Simulation summary

Q: What does r2SCAN+rVV10 give for LuFe2O4 (R-3m)?
A: The formation energy is -2.4 eV per atom.

Q: What does r2SCAN+U give for inverse spinel MgFe<sub>2</sub>O<sub>4</sub> (Imma, no. 74)?
A: The formation energy is -2.1 eV per atom.
In experiments on MgFe2O4 (α, cubic, Fd-3m), the formation enthalpy is -1428 kJ/mol.

Task: estimate the DFT-r2SCAN result for zinc-blende AlP (F-43m).
Answer: formation energy -0.8 eV per atom
In experiments on it, the formation enthalpy is -166.6 kJ/mol (sphalerite).

Q: What does BLYP give for Ba6BiB3S12 (P21/c) (remark: it relaxed far from the starting structure)?
A: The formation energy is -1.5 eV per atom.

Q: What does RPBE give for Sr-åkermanite (Sr2MgSi2O7) (P-421m)?
A: The formation energy is -2.8 eV per atom.
Measurements on Sr2MgSi2O7 (P-421m) find a formation enthalpy of -921.74 kcal/mol (298 K).

Task: estimate the r2SCAN+D3 result for CsSbSe<sub>2</sub> (P2<sub>1</sub>/c, no. 14).
Answer: formation energy -0.8 eV per atom

Q: What does DFT (LDA) give for Ba<sub>4</sub>B<sub>11</sub>O<sub>20</sub>F (Cmc2<sub>1</sub>, no. 36)?
A: The formation energy is -3.0 eV per atom.

Q: What does DFT-PBEsol give for B2 NiGa (Pm-3m, no. 221)?
A: The formation energy is -0.4 eV per atom.
In the lab, it shows a formation enthalpy of -89.81 kJ/mol (powder, 298 K, direct synthesis calorimetry).

Q: What does DFT-r2SCAN give for ilmenite FeTiO<sub>3</sub>?
A: The formation energy is -2.6 eV per atom.
Experiment gives it a formation enthalpy of -1246.4 kJ/mol (298 K).

Q: What does HSEsol give for beta-ThSi<sub>2</sub>?
A: The formation energy is -0.7 eV per atom.
Measurements on it find a formation enthalpy of -174.1 kJ/mol (hexagonal, 298 K).

Task: estimate the AM05 result for empressite (AgTe).
Answer: formation energy 0.0 eV per atom

Task: estimate the r2SCAN0 result for fluorite-type LaH2 (Fm-3m).
Answer: formation energy -0.8 eV per atom
In experiments on it, the formation enthalpy is -0.698 eV/atom (298 K).